* tetragonal Ca12Al14O33 (dodecacalcium hepta-aluminate) [I-4], on the r2SCAN structure: DD-r²SCANH calculated direct band gap 4.93 eV; vs measured: Ca12Al14O33 (I-43d): optical gap 5.0 eV (approximate value, undoped insulating)
* orthorhombic Re3B [Cmcm]: B3LYP average volume per atom 12.6 Å³/atom; vs measured: volume 12.21 Å³/atom (diffraction)
* corundum-type divanadium trioxide: revPBE+D3 (remark: in its own antiferromagnetic order) net spin moment 0.00 μB per atom
* tetragonal Mn15Si26 [I-42d]: BLYP net spin moment 0.02 μB per atom
* monoclinic In2Li2GeS6 [Cc]: PBEsol average volume per atom 22.3 Å³/atom; vs measured: volume 22.29 Å³/atom (296 K, diffraction)
* tetragonal Ni3P (trinickel phosphide) [I-4]: BLYP spin moment per Ni atom 0.00 μ_B
* Pt5Se4 [P21/c]: r2SCAN average volume per atom 18.8 Å³/atom; vs measured: volume 18.35 Å³/atom (diffraction)
* scheelite calcium wolframate: PBE+D3 low-frequency dielectric constant 11.1; vs measured: static permittivity 10 (ceramic, microwave frequency, sintered 1150 C)
* double perovskite NbInSr2O6 [P2_1/c], on the r2SCAN+rVV10 structure: r2SCAN (remark: of the electrons alone, at long wavelengths) refractive index 2.08, Δn 0.00941
* hexagonal Cr2GaC (chromium gallium carbide) [P6_3/mmc]: rev-vdW-DF2 shear modulus (isotropic average) 118 GPa, polycrystalline elastic modulus E 291 GPa, polycrystalline Poisson's ratio ν 0.227, elastic constant C11 318 GPa, elastic constant C12 80.0 GPa, elastic constant C13 119 GPa
* pyrite ferrous disulfide: optB86b-vdW shear modulus (isotropic average) 141 GPa, polycrystalline elastic modulus E 330 GPa, polycrystalline Poisson's ratio ν 0.167, elastic constant C11 417 GPa, elastic constant C12 38.6 GPa, elastic constant C13 38.6 GPa; vs measured: shear modulus 132.5 GPa (pyrite, isotropic polycrystalline average), Young's modulus 299.9 GPa (pyrite), Poisson's ratio 0.15 (pyrite, isotropic polycrystalline average), C11 361 GPa (cubic, single crystal), C12 31 GPa (pyrite, single crystal, 298 K)
* L12-ordered Pt3Cr: revPBE+D3 net spin moment 0.67 μB per atom; vs measured: net moment 0.63 μB/atom (from the magnetisation, on an annealed alloy)
* Na3Li(SO4)2·6H2O [R3c]: revPBE elastic constant C33 42.0 GPa, elastic constant C44 10.8 GPa, elastic constant C66 11.4 GPa
* monoclinic tungsten(IV) oxide: r2SCAN average volume per atom 11.1 Å³/atom; vs measured: volume 11.09 Å³/atom (diffraction)
* beta-cadmium tellurite [Pnma]: PBE average volume per atom 15.8 Å³/atom; vs measured: volume 14.95 Å³/atom (293 K, diffraction)
* rutile manganous fluoride: r2SCAN E_f -2.89 eV per atom; vs measured: formation enthalpy -189 kcal/mol (single crystal, 298 K)
* orthorhombic CdEuGeS4 [Ama2]: r2SCAN (remark: in its own antiferromagnetic order) net spin moment 0.00 μB per atom
* chalcopyrite CuAlS2 [I-42d]: PBE0 shear modulus (isotropic average) 36.5 GPa, polycrystalline elastic modulus E 95.2 GPa, polycrystalline Poisson's ratio ν 0.306, elastic constant C11 110 GPa, elastic constant C12 63.9 GPa, elastic constant C13 68.3 GPa
* rock-salt cerium(III) nitride: optB86b-vdW average volume per atom 15.9 Å³/atom; vs measured: volume 15.73 Å³/atom (diffraction)
* uvarovite (Cr2Ca3Si3O12): r2SCAN lattice parameter along the a axis 12.001 angstrom; vs measured: a = 11.999 Å (garnet, 299 K, X-ray diffraction)
* orthorhombic ZnSeO3 (zinc selenite) [Pbca]: rVV10 lattice parameter along the a axis 6.291 angstrom, lattice parameter b 12.213 angstrom, c lattice constant 7.171 angstrom; vs measured: a = 6.225, b = 11.976, c = 7.188 Å (diffraction, on the paper's own axes)
* rock-salt rubidium fluoride: PBE+D3 average volume per atom 22.8 Å³/atom; vs measured: volume 22.43 Å³/atom (diffraction)
* antiperovskite tetrairon mononitride: revPBE lattice parameter along the a axis 3.816 angstrom; vs measured: a = 3.797 Å (γ' (cubic))
* åkermanite (dicalcium magnesium disilicate): PBE0 low-frequency dielectric constant 11.6; vs measured: static permittivity 7.97 (along c, two-terminal capacitance at 1 MHz)
* A15 IrV3: r²SCAN+D4 average volume per atom 13.3 Å³/atom; vs measured: volume 13.70 Å³/atom (diffraction)
* monoclinic YbKSiS4 [P2_1]: vdW-DF2 lattice parameter along the a axis 6.629 angstrom, lattice parameter b 6.780 angstrom, c lattice constant 8.583 angstrom, β angle 107.36 deg; vs measured: a = 6.316, b = 6.557, c = 8.571 Å (single crystal, 298 K, single-crystal X-ray diffraction, on the paper's own axes)
* Na2CdSnS4 [C2]: PBEsol E_f -0.78 eV per atom
* V2CAs [P63/mmc]: r²SCAN+D3 average volume per atom 11.6 Å³/atom
* CaC2-type barium dicarbide: PET-OMat (a learned potential that was trained on PBE), at its own relaxed structure and not DFT's average volume per atom 23.4 Å³/atom
* chalcopyrite copper iron disulfide: vdW-DF-cx (remark: without LO-TO splitting) highest-frequency Γ mode without LO–TO splitting 379 cm^-1
* triclinic MnCu6La4S10 [P-1]: revPBE+D3 (remark: D3 may have made this false) average volume per atom 18.2 Å³/atom; vs measured: volume 19.36 Å³/atom (diffraction)
* EuZnGeS4 [Fddd]: vdW-DF-cx (remark: in its own antiferromagnetic order) net spin moment 0.00 μB per atom